[SCAN] MnSeO4 (manganese(II) selenate) (#63), spins ferromagnetic: calculated band gap = 0.85 eV
[DFT-PBEsol] C1 Hf1 Se1 Zr1 (#160), +1.2% biaxial strain in the (0001) plane (remark: doubtful: the smearing may have much effect on the result): density of states at the Fermi level = 0.244 states/eV per atom
[DFT-PBEsol] ZrSiS (zirconium silicon sulfide) (#129), +2.4% biaxial strain in the (001) plane, other dimensions held: mean distance to the nearest neighbour = 2.643 Å, shortest distance from Si to its first shell of neighbours = 2.551 Å, longest distance from Si to its first shell of neighbours = 2.827 Å
[rSCAN] Sc1 Si2 V1 (#31): calculated band gap = 0.00 eV
[DFT-PBE] SnGe (F-43m), at 4 GPa: enthalpy relative to the I-4m2 structure = 17.67 meV/atom
[PET-MAD-S 1.6 (machine-learned potential)] Sn3Ge4Si3 (Cm): volume = 25.5 Å³/atom
[SevenNet-l3i5 (machine-learned potential)] ZrMoTi2O8 (C222) (remark: without LO-TO splitting): highest zone-center phonon = 741 cm-1
[HSE06@PBE] GaPO4 (gallium(III) phosphate) (#82): calculated band gap = 6.52 eV [experiment: GaPO4 (P3121): band gap 7.1 eV]
[DFT-PBE] cubic perovskite lead hafnium oxide (remark: doubtful): hole mass (harmonic mean over directions) = 1.633 m_e
[rev-vdW-DF2] CrPS4 (chromium phosphorus tetrasulfide) (#12), -2.25% biaxial strain in the (001) plane: lattice constant a = 10.64 Å, lattice constant b = 7.058 Å, lattice constant c = 6.194 Å, density = 3.015 g/cm³, mean distance to the nearest neighbour = 2.107 Å, shortest distance from Cr to its first shell of neighbours = 2.372 Å [experiment: CrPS4 (C2/m): a = 10.857, b = 7.248, c = 6.142 Å (powder X-ray diffraction, on the paper's own axes); unstrained CrPS4 (C2): density 2.88 g/cm³ (directly measured density)]
[DFT-PBEsol] SnSiO4 (F-43m): calculated smallest direct gap = 2.952 eV
[DFT-r2SCAN] Hf2N2S (P63/mmc): volume = 14.2 Å³/atom
[WC] Cd1 Li2 Pb1 (#225): calculated band gap = 0.00 eV
[PET-OMat-S (machine-learned potential)] Bi1 In4 P1 Sb2 (#25): lowest optical phonon at the zone centre (negative if imaginary) = 26.25 cm⁻¹
[SevenNet-l3i5 (machine-learned potential)] Al2 C4 Ti3 V3 (#156): volume = 11.9 Å³/atom
[GLLB-SC] Na3SbS4 (sodium tetrathioantimonate) (#217), -1% uniaxial strain along [111]: calculated band gap = 3.54 eV
[DFT-r2SCAN] rutile hafnium(IV) oxide: elastic constant C11 = 294.6 GPa, elastic constant C12 = 206.8 GPa, elastic constant C13 = 160.0 GPa, elastic constant C44 = 113.2 GPa
[PET-OMAD-S (machine-learned potential)] α-caesium tin iodide (#221), +1.6% uniaxial strain along [001], other dimensions held: energy relative to the unstrained cell = 1.369 meV/atom, uniaxial stress, positive in tension = 0.565 GPa
[DFT-r2SCAN] Ni3Si (trinickel silicide) (#221), on the lattice of Ni3Ge: magnetic moment = 0.03 μB/atom
[PBE+U] Ca1 Cr1 Nb1 O5 (#15): magnetic moment = 0.00 μB/atom
[DFT (LDA)] cubic perovskite yttrium monoaluminate, at 15 GPa: volume = 9.2 Å³/atom [experiment: YAlO3 (P63/mmc) at ambient pressure: volume 12.34 Å³/atom (diffraction)]
[SevenNet-l3i5 (machine-learned potential)] As1 Ba1 Li1 (#187), +2.4% biaxial strain in the (0001) plane: lowest optical phonon at the zone centre (negative if imaginary) = 48.55 cm⁻¹
[PET-OMat-S (machine-learned potential)] AuLi5Cl6 (R3), +1.2% uniaxial strain along [0001]: volume = 22.0 Å³/atom
[optB88-vdW] ordered WSe0.5Te1.5 (#187), P3m1 order with 15% unlike pairs: hole mass (harmonic mean over directions) = 0.587 m_e